Computed values

We ran MS2 on Hf3Mo3C2N4 (P3m1, No. 156) (remark: doubtful: it includes the strain energy of another functional's geometry) and found that its energy of formation is -0.64 eV/atom.
When Mg2CdZn2O5 (R3m) (+3% uniaxial strain along [0001]) is calculated with HSE06, the calculated band gap is 1.98 eV.
We ran PBEsol on InScAl2N4 (P-42m, No. 111) (remark: without LO-TO splitting) and found that its top optical phonon is 662 cm-1.
Experiment gives AlCu (C2/m) a volume of 14.03 Å³/atom (diffraction). When AlCu (Pmmn, No. 59) is calculated with EAM (force field) (remark: doubtful: it relaxed to a cell whose proportions differ from the given one's by over 8%), the volume is 14.5 Å³/atom.
We ran PET-OMAD-S (machine-learned potential) on HfWO5 (Pm, No. 6) (uniaxial strain ε = +1.2% along [001]) and found that its volume is 13.7 Å³/atom.
As measured, Rb (Im-3m) has a volume of 88.56 Å³/atom (90 K, diffraction). We ran r2SCAN+D3(BJ) on body-centered cubic rubidium and found that its volume is 92.3 Å³/atom.
We ran PBE on PdAu6CoIn2 (P3m1, No. 156) (remark: not the ground state; doubtful) and found that its density of states within about 0.2 eV of the Fermi level is 0.702 states/eV per atom.
We ran PBE+D4 on a sheet of BN and found that its electron affinity is 1.27 eV.